Simulation summary

compound	space group	case	functional	result	measured
VTaSc₂O₈	Amm2	-	DFT-PBEsol	volume 13 A^3/atom	-
Rb₂SBr₄	I4/mmm	under +1.5% shear between [100] and [001]	rSCAN	computed smallest direct gap 2.247 eV	-
Sb₃AsS₃	P2₁/m	-	DFT-PBEsol	incompressibility 29 GPa	-
Co5Ir	P4/mmm	-	DFT-r2SCAN	N(E) within ~0.2 eV of E_F 0.850 states/eV per atom; spin polarization around the Fermi energy -56.13 %; largest local spin magnetic moment μ_spin 1.980 Bohr magnetons	-
In₄PdIrBa₂	Amm2	-	BLYP	N(E) within ~0.2 eV of E_F 0.476 states/eV per atom	-
NbHf₂AlO₈	I4̄m2	-	DFT-HSE06	volume 12 A^3/atom	-
β-Li3PO4	Pmn21	-2% uniaxial strain along [100]	TPSSh	computed bandgap energy 7.4 eV	unstrained Li3PO4 (Pnma): optical gap = 8.37 eV (single crystal, 78 K, optical absorption edge at K = 100 cm-1)
SnCdBeGeP₄	I4̄	-	MACE-MPA-0 (machine-learned potential)	elastic modulus C44 34.71 GPa; Poisson's ratio ν_H in the Hill approximation 0.303; speed of sound (longitudinal, polycrystalline) 4.945 km/s; aggregate shear-wave velocity V_S 2.630 km/s; θ_D^el 313.5 K	-